Computed values

According to PET-OMAD-S (machine-learned potential), PtNiSi2 (space group Pmn21) (+2.25% uniaxial strain along [010]) has a cell volume per atom of 13.5 Å3/atom. When CdS (F-43m) is measured, the volume is 24.81 Å³/atom (diffraction). According to AM05, zinc-blende CdS has a cell volume per atom of 25.3 Å3/atom. According to SevenNet-0 (machine-learned potential), CoCuTi₂ (space group P4/mmm) has a cell volume per atom of 13.7 Å3/atom. At the GFN1-xTB (tight binding) level, ordered Ge₀.₁₂₅Si₀.₈₇₅ (space group Pmm2) (at 2 GPa) shows a cell volume per atom of 21.8 Å3/atom. According to PET-OMat-S (machine-learned potential), Ga3Sb2As (space group P3m1) has a cell volume per atom of 28.0 Å3/atom. According to MACE-MPA-0 (machine-learned potential), LaO₄Ta (space group Cmmm) has a formation energy from the elements of -3.21 eV/atom. At the PBE level, a sheet of S₄SnV (+1% uniaxial strain in its plane, at right angles to a shortest lattice vector) shows a net spin moment of 0.12 Bohr magnetons per atom. At the r2SCAN+SOC level, MgO₅SiSn (space group Amm2) (+2.4% uniaxial strain along [001], other dimensions held) shows a CBM effective mass of 0.36 mₑ. At the PBEsol level, GePt₂SiTi₂ (space group P-4m2) shows a calculated band gap of 0.87 eV. According to rVV10, Ge₂SbScTe₅ (space group P3m1) has a K0 of 41 GPa. According to PBE+D3(BJ), HfS3 (space group P21/m) (-3% uniaxial strain along [001], other dimensions held) has an average nearest-neighbor distance of 2.327 Å, a minimum first-shell coordination distance d_min of Hf of 2.567 Å and a longest center-to-vertex distance in the Hf coordination polyhedron of 2.672 Å. At the PET-MAD-S 1.6 (machine-learned potential) level, Zr4Mo2BN (space group P-3m1) shows a cell volume per atom of 16.5 Å3/atom. At the PBEsol level, CuNi₂Zn (space group Fm-3m) shows a cell volume per atom of 11.1 Å3/atom. According to PBEsol, ordered Ga₀.₅Al₀.₅Bi (space group P3m1) (-0.8% uniaxial strain along [0001]) has a mean transverse normal strain of 0.174 %. Experimentally, unstrained Bi2CaMg2 (P-3m1) has a hole mass of 0.46 m_e (single crystal, density-of-states mass from room-temperature Seebeck and Hall data). At the r²SCAN level, Bi₂CaMg₂ (space group P-3m1) (-1.5% uniaxial strain along [0001]) shows a hole effective mass (harmonic mean over directions) of 0.147 mₑ, a total energy per atom referenced to zero strain of 1.320 meV atom⁻¹ and a uniaxial stress (+ tensile, − compressive) of -0.925 GPa. When Cd0.2Zn0.8S (alloy, F-43m) is measured, the band gap is 3.25 eV (film, 190 nm, optical absorption). At the PBEsol level, ordered Cd₀.₂Zn₀.₈S (space group R3m) (on the lattice of CdZn4Se5) shows a calculated band gap of 1.12 eV.